First-principles data

La3ScO6 (space group R3)
functional: SevenNet-l3i5 (machine-learned potential)
G_VRH: 44.36 GPa
Young's modulus (Voigt–Reuss–Hill average): 117.3 GPa
elastic constant C11: 212.1 GPa
elastic constant C12: 114.9 GPa
elastic constant C13: 71.23 GPa
elastic constant C33: 118.6 GPa

In2BP2As (space group Imm2)
functional: LDA
G_VRH: 47.06 GPa
Young's modulus (Voigt–Reuss–Hill average): 119.3 GPa
ν_H: 0.267
estimated Vickers hardness (empirical correlation): 7.106 GPa
polycrystalline longitudinal elastic wave velocity v_l: 5.369 km s⁻¹

HfWO5 (space group Pm)
functional: PET-OMat-S (machine-learned potential)
G_VRH: 61.89 GPa
Young's modulus (Voigt–Reuss–Hill average): 158.0 GPa
ν_H: 0.277
polycrystalline longitudinal elastic wave velocity v_l: 5.221 km s⁻¹
transverse elastic wave velocity in the polycrystal: 2.902 km s⁻¹
Debye temperature (elastic): 396.6 K

Al4P3As (space group Amm2)
functional: PET-OMAD-S (machine-learned potential)
G_VRH: 40.48 GPa
Young's modulus (Voigt–Reuss–Hill average): 103.7 GPa
ν_H: 0.280
estimated Vickers hardness (empirical correlation): 6.113 GPa
polycrystalline longitudinal elastic wave velocity v_l: 6.981 km s⁻¹
transverse elastic wave velocity in the polycrystal: 3.857 km s⁻¹

Pd2GeSi (space group Pmc21)
functional: PET-OMAD-S (machine-learned potential)
G_VRH: 52.47 GPa
Young's modulus (Voigt–Reuss–Hill average): 140.6 GPa

CdZn2In2O6 (space group R3m)
functional: SevenNet-l3i5 (machine-learned potential)
G_VRH: 36.38 GPa
Young's modulus (Voigt–Reuss–Hill average): 99.54 GPa
elastic constant C11: 186.4 GPa
elastic constant C12: 121.9 GPa
elastic constant C13: 82.97 GPa
elastic constant C33: 187.4 GPa

RuCoNiAl6 (space group P3m1)
functional: SevenNet-0 (machine-learned potential)
G_VRH: 27.34 GPa
Young's modulus (Voigt–Reuss–Hill average): 76.38 GPa
elastic constant C11: 149.5 GPa
elastic constant C12: 106.9 GPa
elastic constant C13: 108.5 GPa
elastic constant C33: 165.7 GPa

Fe2NiCu (space group Cm)
functional: EAM (force field)
G_VRH: 42.88 GPa
Young's modulus (Voigt–Reuss–Hill average): 116.3 GPa
ν_H: 0.356
polycrystalline longitudinal elastic wave velocity v_l: 4.813 km s⁻¹
transverse elastic wave velocity in the polycrystal: 2.274 km s⁻¹
Debye temperature (elastic): 335.5 K

Sr2PbNbO6 (space group P4/mmm)
functional: MACE-MPA-0 (machine-learned potential)
G_VRH: 51.53 GPa
Young's modulus (Voigt–Reuss–Hill average): 134.4 GPa
elastic constant C11: 176.9 GPa
elastic constant C12: 100.2 GPa
elastic constant C13: 58.41 GPa
elastic constant C33: 242.8 GPa

L12 TaIr3 (space group Pm-3m)
functional: SevenNet-l3i5 (machine-learned potential)
G_VRH: 114.2 GPa
Young's modulus (Voigt–Reuss–Hill average): 307.7 GPa
elastic constant C11: 465.9 GPa
elastic constant C12: 270.3 GPa
elastic constant C44: 126.7 GPa
ν_H: 0.347

RuCo2Ni (space group P4/mmm)
functional: MACE-MPA-0 (machine-learned potential)
G_VRH: 116.6 GPa
Young's modulus (Voigt–Reuss–Hill average): 297.9 GPa
elastic constant C11: 341.6 GPa
elastic constant C12: 163.9 GPa
elastic constant C13: 167.2 GPa
elastic constant C33: 334.4 GPa

Ca2ZrPbO6 (space group P4/mmm)
functional: MACE-MPA-0 (machine-learned potential)
G_VRH: 63.86 GPa
Young's modulus (Voigt–Reuss–Hill average): 166.3 GPa
elastic constant C11: 223.4 GPa
elastic constant C12: 125.1 GPa
elastic constant C13: 70.74 GPa
elastic constant C33: 279.1 GPa

InBSb2 (space group P3m1)
functional: PET-MAD-S 1.6 (machine-learned potential)
G_VRH: 27.96 GPa
Young's modulus (Voigt–Reuss–Hill average): 71.49 GPa
elastic constant C11: 77.49 GPa
elastic constant C12: 26.21 GPa
elastic constant C13: 40.74 GPa
elastic constant C33: 140.9 GPa

cubic GeTe (space group Fm-3m)
functional: r²SCAN
G_VRH: 45.66 GPa
Young's modulus (Voigt–Reuss–Hill average): 106.1 GPa
elastic constant C11: 160.3 GPa
elastic constant C12: -1.77 GPa
elastic constant C44: 30.48 GPa
observed: GeTe (R3m): shear modulus = 20 GPa (resonant ultrasound spectroscopy at room temperature); GeTe (rhombohedral, R3m): Young's modulus = 58.5 GPa (ceramic, 300 K, derived from ultrasonic sound velocities)

SnSi5 (space group P3m1)
functional: PBE+rVV10L
remark: doubtful
G_VRH: 43.76 GPa
Young's modulus (Voigt–Reuss–Hill average): 110.1 GPa
elastic constant C11: 135.1 GPa
elastic constant C12: 49.14 GPa
elastic constant C13: 37.83 GPa
elastic constant C33: 163.9 GPa

Cd2HgSeTe2 (space group I-4m2)
functional: MACE-MPA-0 (machine-learned potential)
G_VRH: 13.00 GPa
Young's modulus (Voigt–Reuss–Hill average): 34.70 GPa
elastic constant C11: 57.06 GPa
elastic constant C12: 18.74 GPa
elastic constant C13: 29.81 GPa
elastic constant C33: 44.28 GPa

Sc4HfZrO10 (space group Amm2)
functional: MACE-MPA-0+D3(BJ) (machine-learned potential)
G_VRH: 65.77 GPa
Young's modulus (Voigt–Reuss–Hill average): 173.8 GPa
ν_H: 0.321
polycrystalline longitudinal elastic wave velocity v_l: 7.338 km s⁻¹
transverse elastic wave velocity in the polycrystal: 3.764 km s⁻¹
Debye temperature (elastic): 525.5 K

Ni4AuCuSn2 (space group Amm2)
functional: SevenNet-l3i5 (machine-learned potential)
G_VRH: 30.02 GPa
Young's modulus (Voigt–Reuss–Hill average): 84.02 GPa
ν_H: 0.400
polycrystalline longitudinal elastic wave velocity v_l: 4.098 km s⁻¹
transverse elastic wave velocity in the polycrystal: 1.676 km s⁻¹
Debye temperature (elastic): 233.1 K

PdCo4 (space group I4/mmm)
functional: MACE-MPA-0 (machine-learned potential)
G_VRH: 93.00 GPa
Young's modulus (Voigt–Reuss–Hill average): 240.2 GPa
elastic constant C11: 328.1 GPa
elastic constant C12: 81.94 GPa
elastic constant C13: 162.2 GPa
elastic constant C33: 260.5 GPa

ZrGeSi2O8 (space group C2)
functional: rigid-ion Morse (force field)
G_VRH: 12.37 GPa
Young's modulus (Voigt–Reuss–Hill average): 16.52 GPa
ν_H: -0.333
polycrystalline longitudinal elastic wave velocity v_l: 2.574 km s⁻¹
transverse elastic wave velocity in the polycrystal: 2.035 km s⁻¹
Debye temperature (elastic): 255.1 K

TaZrSe2 (space group P-6m2)
functional: SevenNet-0 (machine-learned potential)
G_VRH: 28.48 GPa
Young's modulus (Voigt–Reuss–Hill average): 76.34 GPa
elastic constant C11: 95.57 GPa
elastic constant C12: 51.03 GPa
elastic constant C13: 42.57 GPa
elastic constant C33: 335.2 GPa

GaSc2N3 (space group I4/mmm)
functional: PET-MAD-S 1.6 (machine-learned potential)
G_VRH: 146.1 GPa
Young's modulus (Voigt–Reuss–Hill average): 352.3 GPa
elastic constant C11: 406.8 GPa
elastic constant C12: 45.80 GPa
elastic constant C13: 133.5 GPa
elastic constant C33: 358.3 GPa

B3 TiC
functional: PET-MAD-S 1.6 (machine-learned potential)
G_VRH: 43.79 GPa
Young's modulus (Voigt–Reuss–Hill average): 120.5 GPa
elastic constant C11: 200.6 GPa
elastic constant C12: 141.9 GPa
elastic constant C44: 57.26 GPa
observed: TiC (Fm-3m): shear modulus = 192.9 GPa (isotropic average), Young's modulus = 450 GPa (refractory fibre)

Cu2S (space group Cmcm)
functional: SevenNet-l3i5 (machine-learned potential)
G_VRH: 13.02 GPa
Young's modulus (Voigt–Reuss–Hill average): 35.29 GPa
ν_H: 0.355
polycrystalline longitudinal elastic wave velocity v_l: 3.307 km s⁻¹
transverse elastic wave velocity in the polycrystal: 1.566 km s⁻¹
Debye temperature (elastic): 205.7 K
observed: Cu2S (phase not stated): Debye temperature = 145 K